Simulation summary

[PBEsol] W₃AlC₂ (space group P6₃/mmc, hexagonal), -0.8% strain applied along the [0001] axis: mean strain normal to the load axis = 0.246 %
[PBE] Ca₂ErFe₂Ga₇ (space group R-3m, rhombohedral): length of lattice vector a = 5.446 Å, c lattice constant = 25.83 Å
[PBE] γ-TeO₂, +0.75% (001) biaxial strain: length of lattice vector a = 4.510 Å, lattice constant b = 5.149 Å, c lattice constant = 8.790 Å, ρ = 5.193 g/cm3, mean distance to the closest neighbouring atom = 1.899 Å, shortest O–neighbor distance in the first coordination shell = 1.881 Å; vs measured: TeO2 (P212121): a = 4.351, b = 4.898, c = 8.576 Å (diffraction, on the paper's own axes); unstrained TeO2 (paratellurite, P41212): density = 6.017 g/cm³ (calculated from X-ray cell)
[rSCAN] Hf₂ZrGeO₈ (space group Pmm2, orthorhombic): theoretical band gap = 1.41 eV
[PBE] ScSbO₄ (space group Cmmm, orthorhombic), shear strain of +1.8% between the [001] and [010] directions: strain energy = 0.898 meV per atom, shear stress component = 1.309 GPa
[LDA] ordered Sn₀.₂Si₀.₈C (space group R3m, rhombohedral), +1.2% (10-10) biaxial strain: strain energy = 4.867 meV per atom, average in-plane stress (σxx + σyy)/2 (tensile > 0) = 5.755 GPa
[PBEsol] Sb₂S₃, freestanding sheet: theoretical band gap = 1.12 eV
[PW91] Li3Bi (space group P63/mmc), -2.4% uniaxial strain along [0001]: hole conductivity effective mass (directional harmonic mean) = 0.253 m₀
[GW (G0W0 from PBE)] ordered AlSe₀.₇₅S₀.₂₅ (space group P3m1, trigonal): theoretical band gap = 2.11 eV
[AM05] 2H-Ag, -0.75% (0001) biaxial strain: density of electronic states g(E) within roughly 0.2 eV on either side of the Fermi level = 0.292 states/eV per atom, avg. Fermi velocity vF = 13.18 10⁵ m/s
[PET-OMAD-S+D3(BJ) (machine-learned potential)] BiSbS₃ (space group P2₁/m, monoclinic): bulk modulus K = 42 GPa
[HSE06@PBE] P-AuBr, +1% strain applied along the [100] axis: theoretical band gap = 2.42 eV
[PBE] zinc-blende Si₀.₅Ge₀.₅ (space group F-43m, cubic), +0.75% (001) biaxial strain (remark: without LO-TO splitting): highest optical phonon frequency at Γ = 397 cm-1; vs measured: Si0.5Ge0.5 (diamond-type random alloy, Fd-3m): highest zone-centre phonon = 490 cm⁻¹ (film, 300 K, Raman scattering)
[PBE] ordered Ga₀.₈Al₀.₂As (space group Cm, monoclinic): theoretical lowest direct band-gap energy E_dir = 0.459 eV; vs measured: Ga0.8Al0.2As (alloy, F-43m): band gap = 1.76 eV (film, low temperature, -400 mV bias, photocurrent onset)
[LAK] AgCuPtSn (space group F-43m, cubic): density of electronic states g(E) within roughly 0.2 eV on either side of the Fermi level = 0.289 states/eV per atom, avg. Fermi velocity vF = 11.33 10⁵ m/s
[PBE+D3(BJ)] K2Mg2SbBi (space group P4mm) (remark: doubtful): hole conductivity effective mass (directional harmonic mean) = 0.479 m₀